DFT results

PBEsol gives the tetragonal GeS2 (110) surface (I-42d, tetragonal) (9.8 Å film) an electron affinity of 4.66 eV.
PBE predicts that the trigonal Sn3SeTe2 (11-20) surface (P-3m1, trigonal) (8.9 Å film) has an electron affinity of 3.94 eV.
HSEsol gives the (111) facet of cuprite (Cu2O) (12.2 Å film) an electron affinity of 3.90 eV. Measurements on Cu2O (cuprite, Pn-3m) find an electron affinity of 3.3 eV (approximate).
LDA predicts that the (10-10) surface of LiCaP (P-62m) (6.0 Å film) has an electron affinity of 2.59 eV.
MS2 predicts that a two-dimensional crystal of trigonal HfSSe (P3m1, trigonal) (3 layers) (remark: doubtful) has an electron affinity of 5.10 eV.
PBE+D3 gives the wurtzite ZnS (10-10) surface (6.6 Å film) an electron affinity of 3.48 eV. As measured, ZnS (phase not stated) has an electron affinity of 3.82 eV (300 K).
PBE+D3 gives a two-dimensional crystal of romarchite (SnO) (1 layer) an electron affinity of 2.23 eV. As measured, SnO (P4/nmm) has an electron affinity of 3.8 eV (printed film about 4 nm thick, UPS).
PBE predicts that the (110) surface of zinc-blende CdTe (F-43m) (7.0 Å film) has an electron affinity of 3.81 eV. When CdTe (F-43m) is measured, the electron affinity is 4.28 eV.
HSE06@PBE predicts that the monoclinic HfO2 (001) surface (5.2 Å film) has an electron affinity of 2.22 eV. As measured, HfO2 (phase not stated) has an electron affinity of 2.5 eV.
r2SCAN+rVV10 predicts that a (0001) thin film of MgTiO3 (magnesium titanium oxide) (about 9 Å thick, with Sr for the outermost Mg) has an electron affinity of 0.41 eV.
PBE+D3(BJ) gives a two-dimensional crystal of ordered AlS0.5Se0.5 (remark: doubtful) an electron affinity of 4.00 eV.
PBE predicts that the (11-20) facet of rhombohedral MgSnN2 (magnesium tin nitride) (R3m, rhombohedral) (10.1 Å film) has an electron affinity of 4.66 eV.